Formula; Symmetry; System; Theory; Remark; Result; observed
ordered Sn0.5Si0.5O2; F-43m; -; GGA-PBEsol; -; volume per atom 22.4 Å^3/atom; -
Cu2O; Pn-3m; -; GGA-PBE; -; hole effective mass mh* harmonically averaged over directions 0.416 m_e; hole mass = 0.58 m_e (cyclotron resonance)
CaFCl; P63/mmc; (11-20)-plane biaxial strain: +1%; GGA-PBE; -; "mean high-frequency relative permittivity 2.899; polarization-averaged long-wavelength refractive index 1.703"; unstrained CaFCl (P4/nmm): refractive index = 1.635 (at 589 nm, along c)
CdInAlO4; R3m; -; r²SCAN; -; electron band mass 0.26 m_e; -
BiInSe2Te; R3m; -; PBE+D3(BJ); -; formation energy per atom -0.35 eV atom⁻¹; -
B3PAsSb; P3m1; -; GGA-PBEsol; -; volume per atom 14.3 Å^3/atom; -
LiAg5Pb2; Pm; -; GGA-PBEsol; -; N(E) within ~0.2 eV of EF 0.271 states/eV per atom; -
Zr6C5N; P-3m1; -; GGA-PBEsol; -; formation energy per atom -1.13 eV atom⁻¹; -
WMoP2As2; Cm; under uniaxial strain of +2% in the [001] direction; GGA-PBEsol; -; volume per atom 15.7 Å^3/atom; -
beta-tridymite SiO2; -; (0001)-plane biaxial strain: +2%; GGA-PBEsol; doubtful; "hole effective mass mh* harmonically averaged over directions 1.500 m_e; energy relative to the unstrained structure 11.48 meV atom⁻¹"; -
HfPtS4; P2/m; under uniaxial strain of +0.8% in the [001] direction; PBE+D3(BJ); -; volume per atom 19.9 Å^3/atom; -
TaNbFe4In2; R-3m; (0001)-plane biaxial strain: -1.2%; TPSS; doubtful; N(E) within ~0.2 eV of EF 0.119 states/eV per atom; -
CrNBr; Cmmm; at 6 gigapascals; GGA-PBE; -; volume per atom 14.4 Å^3/atom; -
Ge3C5; P-43m; -; GGA-PBEsol; -; "hole effective mass mh* harmonically averaged over directions 0.580 m_e; Hill shear modulus 179.8 GPa; Hill-averaged Young's modulus 426.1 GPa; elastic stiffness constant C11 405.8 GPa; elastic stiffness constant C12 135.0 GPa"; -
HfTa4C5; C2/m; -; GGA-PBE; -; N(E) within ~0.2 eV of EF 0.268 states/eV per atom; -
SnCdZn2O4; Pm; -; vdW-DF-C09; -; electron band mass 0.51 m_e; -
SnPt3SSe7; Pm; -; optB88-vdW; doubtful: it includes the strain energy of another functional's geometry; formation energy per atom -0.36 eV atom⁻¹; -
CuAlTe2; R-3m; -; GGA-PBE; -; "N(E) within ~0.2 eV of EF 0.472 states/eV per atom; average electron speed at the Fermi level 5.581 10⁵ m/s"; -
HfSi3C4; R3m; -; RPBE; -; volume per atom 12.1 Å^3/atom; -
GeSSe; -; two-dimensional structure; GGA-PBEsol; -; formation energy per atom -0.20 eV atom⁻¹; -
Ni5Au7AgIn3; Amm2; -; MACE-MPA-0 (machine-learned potential); -; formation energy per atom 0.00 eV atom⁻¹; -
cubic perovskite BaRuO3; Pm-3m; at 8 gigapascals; r²SCAN; doubtful; volume per atom 12.4 Å^3/atom; BaRuO3 (R-3m) at ambient pressure: volume = 13.78 Å³/atom (diffraction)
LiScCoH5; P4/nmm; +3% biaxial strain in the (001) plane; PET-OMat-S (machine-learned potential); -; "energy relative to the unstrained structure 6.102 meV atom⁻¹; half-trace of the in-plane stress tensor (compression negative) 3.756 GPa"; -
Sc2YN3; P-3m1; -; GGA-PBE; -; lowest q = 0 optical phonon frequency ν_opt (minus sign if imaginary) 143.7 cm⁻¹; -
Al; Fm-3m; -; r²SCAN; -; elastic stiffness constant C44 48.72 GPa; C44 = 28.3 GPa (fcc, single crystal)
Cs3BrI2; I4/mmm; (001)-plane biaxial strain: -1.5%; r²SCAN; -; "energy relative to the unstrained structure 2.280 meV atom⁻¹; half-trace of the in-plane stress tensor (compression negative) -0.453 GPa"; -
SnSe; -; sheet, +2% biaxial strain in its plane; PET-OMat-S (machine-learned potential); -; lowest q = 0 optical phonon frequency ν_opt (minus sign if imaginary) 47.74 cm⁻¹; -
PbSi5N8; R-3m; (0001)-plane biaxial strain: +1.5%; DFT-LDA; -; calculated minimum direct energy gap 0.907 eV; -
Hf2ZrGeO8; Cm; -; r²SCAN; -; volume per atom 13.6 Å^3/atom; -
CdS; P63mc; -; GGA-PBE; -; calculated minimum direct energy gap 1.093 eV; CdS (cubic, F-43m): band gap = 2.5 eV (direct)
PbCoAsO5; C2/m; -; r²SCAN; -; highest spin moment of any atom 2.880 μ_B; -
LiBO2; P21/c; at 6 gigapascals; GLLB-SC; doubtful; hole effective mass mh* harmonically averaged over directions 3.180 m_e; -